DFT results

crystal; space group; case; theory; remark; result; measured
Cu2Cr3TaS8; R-3m; spins up-up-down; hybrid DFT (HSE06); -; "largest atomic spin magnetic moment 2.724 μB; magnetic energy difference ΔE vs. the FM-start calculation 25.50 meV per Cr atom"; -
MnNiCl6; P-31m; -; DFT (LDA); -; largest atomic spin magnetic moment 2.587 μB; -
CsGdCdSe3; Cmcm; -; DFT (r2SCAN); -; largest atomic spin magnetic moment 6.987 μB; -
Mn2CoAl; F-43m, No. 216; -1.5% biaxial strain in the (110) plane; DFT (r2SCAN); -; "largest atomic spin magnetic moment 3.607 μB; energy relative to the unstrained structure 6.220 meV atom⁻¹; average in-plane stress (tensile positive) -5.157 GPa"; -
Sr3MnN3; Cmcm, No. 63; -; DFT (LDA); -; largest atomic spin magnetic moment 1.481 μB; -
IrPO2F6; Cmmm, No. 65; -; MS1; -; largest atomic spin magnetic moment 1.271 μB; -
wolframite-type NiMoO4; -; -0.8% uniaxial strain along [010]; hybrid DFT (HSE06); -; "largest atomic spin magnetic moment 1.730 μB; energy relative to the unstrained structure 0.311 meV atom⁻¹; uniaxial stress (tension positive) -1.400 GPa"; unstrained NiMoO4 (C2/m): ordered moment 1.62 μB (for Ni, 1.5 K, neutron powder diffraction)
Na2Li2MoO4; C2/m, No. 12; -; hybrid DFT (HSE06); -; largest atomic spin magnetic moment 1.264 μB; -
Ba2MnPtN; P4/mmm, No. 123; at 4 GPa; DFT (r2SCAN); doubtful: differences from other cells or methods may come from unequal k-meshes, smearings or other settings; largest atomic spin magnetic moment 3.291 μB; -
CaCrF5; Immm, No. 71; -; LDA+U; -; largest atomic spin magnetic moment 2.772 μB; -
CoPd5; Cmmm, No. 65; spins parallel; DFT (LDA); -; largest atomic spin magnetic moment 2.150 μB; -
CsScMnCl6; P312, No. 149; -; DFT (r2SCAN); -; largest atomic spin magnetic moment 4.528 μB; -